First-principles data

With PBEsol, we obtain for Ga₇P₂As₃Sb₂ (space group R3m, rhombohedral) (remark: without LO-TO splitting) a maximum zone-center phonon frequency (no LO-TO splitting) of 351 cm-1.
With r2SCAN, we obtain for In₂AlNAs₂ (space group P3m1, trigonal) (remark: without LO-TO splitting) a maximum zone-center phonon frequency (no LO-TO splitting) of 508 cm-1.
Measurements on Sn (diamond cubic (alpha-Sn), Fd-3m) find a highest zone-centre phonon of 198 cm⁻¹ (film, 300 K, Raman spectroscopy). Calculations on alpha-tin (space group Fd3̄m, cubic) ((110) biaxial strain, ε = +1%) with HSE06 (remark: without LO-TO splitting) yield a maximum zone-center phonon frequency (no LO-TO splitting) of 192 cm-1.
Calculations on ordered W₀.₅Mo₀.₅Si₀.₅Ge₁.₅ (space group Cm, monoclinic) with PBEsol (remark: without LO-TO splitting) yield a maximum zone-center phonon frequency (no LO-TO splitting) of 349 cm-1.
Calculations on intermetallic BaCaMg (space group I4mm, tetragonal) with PBEsol (remark: without LO-TO splitting) yield a maximum zone-center phonon frequency (no LO-TO splitting) of 181 cm-1.
Calculations on tetragonal tungsten trioxide (space group P4/ncc, tetragonal) with HSE06 (remark: without LO-TO splitting) yield a maximum zone-center phonon frequency (no LO-TO splitting) of 1110 cm-1.
In the lab, ScVO4 (I41/amd) at ambient pressure shows a highest zone-centre phonon of 914.2 cm⁻¹ (powder, Raman). With HSE06, we obtain for zircon scandium vanadate (external pressure of 6 GPa) (remark: without LO-TO splitting) a maximum zone-center phonon frequency (no LO-TO splitting) of 994 cm-1.
Calculations on BiScSb₂S₆ (space group R3m, rhombohedral) with HSE06+D3(BJ) (remark: without LO-TO splitting) yield a maximum zone-center phonon frequency (no LO-TO splitting) of 342 cm-1.
Calculations on BaRhAsO₆ (space group P312, trigonal) with MACE-MPA-0+D3(BJ) (machine-learned potential) (remark: without LO-TO splitting) yield a maximum zone-center phonon frequency (no LO-TO splitting) of 638 cm-1.
With HSE06, we obtain for ordered Ga₀.₅Al₁.₅NSb (space group P3m1, trigonal) (remark: without LO-TO splitting) a maximum zone-center phonon frequency (no LO-TO splitting) of 739 cm-1.
With LDA, we obtain for TiCoGe (titanium cobalt germanide) (space group P6₃/mmc, hexagonal) (remark: without LO-TO splitting) a maximum zone-center phonon frequency (no LO-TO splitting) of 355 cm-1.
Calculations on HfVTi₂N₄ (hafnium vanadium titanium nitride) (space group Cmmm, orthorhombic) with PET-OMAD-S (machine-learned potential) (remark: without LO-TO splitting) yield a maximum zone-center phonon frequency (no LO-TO splitting) of 634 cm-1.